Within HSE06+D3, ilmenite-type NaNbO3 is found to have a computed E_g^dir of 5.79 eV, a computed E_gap with SO coupling of 5.79 eV, a density ρ of 4.42 g cm⁻³ and an E_hull (compound itself excluded from the hull) of 8 meV per atom. As measured, NaNbO3 (Pbcm) has a smallest direct gap of 4.45 eV (295 K, spectroscopic ellipsometry) and a band gap of 3.48 eV. As measured, NaNbO3 (lueshite, Pbcm) has a density of 4.44 g/cm³. Li2HfN2 (P-3m1, no. 164) (temperature: 300, mass of: Li, mass: 1.0) was studied in Boltzmann equation in r²SCAN, with Li's mass set to 1, where its r2SCAN Boltzmann-transport lattice thermal conductivity κ_lat at 300 K, averaged over x, y and z, with the mass of one element artificially changed equals 19.48 W/(m·K), its maximum directional κ_L at 300 K from the r2SCAN phonon Boltzmann transport equation with one element's mass modified equals 23.88 W/(m·K), its κ_lat along the lowest-conductivity axis (T = 300 K, BTE, r²SCAN, mass of one atomic species changed) equals 10.67 W/(m·K), its r2SCAN-BTE phonon thermal conductivity anisotropy factor (highest/lowest direction) at 300 K after changing the atomic mass of one element equals 2.24, its direction-averaged κ_L at 300 K without isotope scattering (r2SCAN phonon BTE, modified atomic mass for one element) equals 19.70 W/(m·K) and its average frequency-normalised phonon broadening at 300 K from Boltzmann transport in r2SCAN with a modified mass for one element equals 2.10 %. YPt2B2C (I4/mmm, no. 139) was studied in r²SCAN, from the Fermi surface, where its average Drude plasma frequency equals 5.04 eV. Within r²SCAN, Ba2CdGa7 (P-4m2) is found to have a density ρ of 6.32 g cm⁻³, an E_hull (compound itself excluded from the hull) of 8 meV per atom, a cohesive energy (E_coh) of 2.98 eV atom⁻¹ and a DOS(E_F) of 0.31 per eV per atom. Within rev-vdW-DF2, orthorhombic SnS (Pnma, no. 62) is found to have a cell volume per atom of 25 Å³ per atom. Measurements on it find a volume of 24.54 Å³/atom (diffraction). Within r²SCAN, VMoAs2 (Pmc21, no. 26) is found to have a magnetization M of 0.0 μB/atom. Mg2Ga2Te2S3 (P-3m1) (temperature: 600, bands: hse06, carriers: holes, doping: 19) was studied in perturbation theory (r²SCAN), where its clamped-ion permittivity ε_∞ used for AMSET transport calculations equals 6.5. Within r²SCAN, Sr3Al3TaSi2O14 (P321, no. 150) is found to have a r2SCAN phonon thermal conductivity in the a direction at 300 K from Boltzmann transport theory of 2.13 W/(m·K), a BTE-calculated b-direction phonon thermal conductivity κ_ph at 300 K in r2SCAN of 2.13 W/(m·K), a phonon thermal conductivity along the c axis at 300 K from r2SCAN Boltzmann transport calculations of 3.16 W/(m·K), a MFP below which phonons contribute 50% of κ_lat at 300 K (r²SCAN, BTE) of 13.5 nm, an average LTC at 300 K excluding isotope scattering, from r2SCAN Boltzmann transport calculations of 2.49 W/(m·K) and a 4ph scattering rate Γ_4ph normalised by the total rate for heat-carrying modes at 300 K (BTE with r2SCAN force constants) of 13.8 %. Ca4SiN4 (P21/c, no. 14) was studied in r²SCAN, where its bulk modulus K equals 92 GPa. SrTi2Nb2O6 (P4/mmm, no. 123) was studied in r²SCANh, where its computed energy gap equals 0.0 eV. RuMo2Se4 (P-1, no. 2) was studied in r²SCAN+rVV10, where its density ρ equals 6.81 g cm⁻³, its E_hull (compound itself excluded from the hull) equals -14 meV per atom and its cohesive energy (E_coh) equals 4.87 eV atom⁻¹. Y3MnCo8 (R-3m, no. 166) was studied in r²SCAN, from the optical spectrum, where its ħω_p (Drude) equals 2.73 eV.